Calculated properties

When ReAg (space group Cmmm) is calculated with PET-OMat-S (machine-learned potential) (remark: without LO-TO splitting), the highest zone-center phonon frequency is 175 cm⁻¹.

We ran PET-OMAD-S (machine-learned potential) on LiTlBr<sub>2</sub> (lithium thallium bromide) (space group P4/mmm, #123) (remark: without LO-TO splitting) and found that its highest zone-center phonon frequency is 304 cm⁻¹.

In experiments on CdS (F-43m), the highest zone-centre phonon is 246 cm⁻¹ (film, 4.1 nm, 100 K, in situ resonant Raman). We ran DFT-PBEsol on hexagonal CdS (remark: without LO-TO splitting) and found that its highest zone-center phonon frequency is 296 cm⁻¹.

We ran MACE-MPA-0 (machine-learned potential) on La<sub>3</sub>ScO<sub>6</sub> (lanthanum scandium oxide) (space group R3, #146) (remark: without LO-TO splitting) and found that its highest zone-center phonon frequency is 522 cm⁻¹.

When Mg<sub>3</sub>MnZn<sub>2</sub>O<sub>6</sub> (magnesium manganese zinc oxide) (space group P3m1, #156) is calculated with MACE-MPA-0 (machine-learned potential) (remark: not the ground state; without LO-TO splitting), the highest zone-center phonon frequency is 548 cm⁻¹.

We ran PET-OMAD-S (machine-learned potential) on a sheet of PbSe (lead selenide) (remark: without LO-TO splitting) and found that its highest zone-center phonon frequency is 163 cm⁻¹.

When Mg2AsI (space group R3m) (on the lattice of Mg2AsBr) is calculated with PET-OMat-S+D3(BJ) (machine-learned potential) (remark: without LO-TO splitting), the highest zone-center phonon frequency is 363 cm⁻¹.

In experiments on SnS2 (P-3m1), the highest zone-centre phonon is 339 cm⁻¹ (single crystal, room-temperature far-infrared reflectivity). When 2H-SnS<sub>2</sub> (space group P-3m1, #164) is calculated with vdW-DF-cx (remark: without LO-TO splitting), the highest zone-center phonon frequency is 328 cm⁻¹.

When CrSi2 (P6222) is measured, the highest zone-centre phonon is 456 cm⁻¹ (the highest Raman-active mode, at 295 K, by Raman spectroscopy, on a single crystal). We ran SevenNet-0 (machine-learned potential) on CrSi<sub>2</sub> (chromium silicide) (space group P6<sub>4</sub>22, #181) (-2.25% biaxial strain in the (0001) plane, other dimensions held) (remark: without LO-TO splitting) and found that its highest zone-center phonon frequency is 384 cm⁻¹.

When TeMoSe<sub>6</sub> (space group P4/mmm, #123) is calculated with PET-MAD-S 1.6 (machine-learned potential) (remark: without LO-TO splitting), the highest zone-center phonon frequency is 225 cm⁻¹.

When a sheet of ZrSSe is calculated with SevenNet-0 (machine-learned potential) (remark: without LO-TO splitting), the highest zone-center phonon frequency is 310 cm⁻¹.

When AlBNAs (space group P3m1) is calculated with SevenNet-0 (machine-learned potential) (remark: without LO-TO splitting), the highest zone-center phonon frequency is 786 cm⁻¹.